TaWS₄ (space group Cm, No. 8) / PBE+D3(BJ) / electronic DOS in a window of about ±0.2 eV centered on the Fermi energy 0.405 states/eV per atom / G_VRH 43.59 GPa / Hill-averaged Young's modulus 105.8 GPa / Poisson's ratio (Hill) 0.214
AlBN2 (space group P3m1), (11-20) surface, 4.3 Å film / vdW-DF-cx / E_vac − E_CBM 3.42 eV
AlAs (aluminum arsenide) (space group I4̄m2, No. 119), under -1% of biaxial strain in the (001) plane / DFT (LDA) / calculated maximum gap around the Fermi energy 1.335 eV / calculated E_LUMO − E_HOMO 1.335 eV [experiment: unstrained AlAs (F-43m): band gap = 2.16 eV (approximate)]
ordered CdSe₀.₅Te₀.₅ (space group P4̄m2, No. 115), As incorporated on the Se sublattice (As_Se), 1 in 8 / DFT (PBE) (remark: doubtful) / cell spin magnetic moment 0.302 μ_B / largest on-site spin moment 0.042 μ_B
InGa2AsSb2 (space group P3m1), (11-20) surface, 8.8 Å film / r²SCAN+D4 (remark: doubtful: it includes the strain energy of another functional's geometry) / surface energy per unit area 0.52 J m⁻²
NaAgSc2Te3Se (space group P4/mmm) / MS2 / electronic DOS in a window of about ±0.4 eV centered on the Fermi energy 0.265 states/eV per atom
ScAlIn₂O₆ (space group R3, No. 146) / DFT (LDA) / calculated maximum gap around the Fermi energy 2.658 eV / calculated E_LUMO − E_HOMO 2.658 eV
Si (silicon) (space group C2/m, No. 12), (110) surface plane, 13.9 Å film, hydrogen-capped / DFT (LDA) (remark: doubtful: it includes the strain energy of another functional's geometry) / E_surf with the bulk solid and H₂ molecules as reference states -0.107 J m⁻²
Co3Fe (space group Pm-3m), (111) surface, 6.0 Å film / DFT (PBE) / magnetization M 1.87 μ_B/atom
Hf₃CN₂ (space group I4/mmm, No. 139), (001) surface plane, 13.8 Å film / DFT (PBE) / electronic DOS in a window of about ±0.2 eV centered on the Fermi energy 0.251 states/eV per atom
Ag₂AlGaTe₄ (space group I4̄, No. 82), neutral vacant Ag site (Va_Ag) (site 2 of 2), 32-atom cell / DFT (PBE) / calculated maximum gap around the Fermi energy 0.764 eV / calculated E_LUMO − E_HOMO 0.000 eV
Sc₂AlInN₄ (space group Pmm2, No. 25) / PET-OMat-S+D3(BJ) (machine-learned potential) / E_form -1.27 eV/atom
MnSi₂ (manganese disilicide) (space group I4/mcm, No. 140), (101) surface plane, 3.6 Å film / DFT (PBE) (remark: doubtful) / electronic DOS in a window of about ±0.2 eV centered on the Fermi energy 0.827 states/eV per atom
rutile SnO2 (space group P42/mnm), (100) surface, 4.8 Å film / HSE06@PBE / ionization potential 9.37 eV [experiment: SnO2 (rutile, P42/mnm): ionisation energy = 8.5 eV]
ZrSeTe (space group P3̄m1, No. 164) / PBE+D3(BJ) / electronic DOS in a window of about ±0.4 eV centered on the Fermi energy 0.265 states/eV per atom
CaF2-type cobalt disilicide, (111) surface plane, 9.2 Å film / DFT (PBE) / work function φ 5.19 eV [experiment: CoSi2 (Fm-3m): work function = 4.4 eV]
GaAlNP (space group P3m1), (11-20) surface, 6.9 Å film / RPBE / ionization potential 5.17 eV
Ba₂PdO₃ (space group Immm, No. 71) / DFT (PBE) / a-axis length 3.874 Å / b 4.134 Å / lattice parameter c 13.37 Å / ρ_calc 6.655 g/cm3 / avg. NN distance r_NN 2.269 Å / shortest interatomic contact 2.067 Å [experiment: a = 3.836, b = 4.08, c = 13.335 Å (powder X-ray diffraction, on the paper's own axes)]
Al₃BN₄, two-dimensional (2D) nanosheet / DFT (PBEsol) / mean in-plane stiffness (2D Young's modulus) 135.4 N/m
Li6CuAl (space group P-6m2) / AM05 / electronic DOS in a window of about ±0.4 eV centered on the Fermi energy 0.374 states/eV per atom
ScTaC₂ (space group R3̄m, No. 166), (112̄0) surface plane, 6.3 Å film / DFT (PBE) (remark: doubtful: it includes the strain energy of another functional's geometry) / surface energy per unit area 3.05 J m⁻²
AuCuSb (space group Pmm2, No. 25) / DFT (r2SCAN) / electronic DOS in a window of about ±0.4 eV centered on the Fermi energy 0.313 states/eV per atom
Al₂O₃ (aluminum oxide), (0001) thin film, about 9 Å thick, with In for the outermost Al / HSE06@PBE / calculated E_g 3.59 eV
As, P substituting for As in a sheet, 1 in 32 / DFT (PBEsol) (remark: doubtful: the cell's symmetry or starting geometry may have kept it from a lower structure) / a-axis length 3.684 Å / b 4.425 Å / vertical distance between the top and bottom atoms 2.464 Å / relative change in area per atom -0.374 %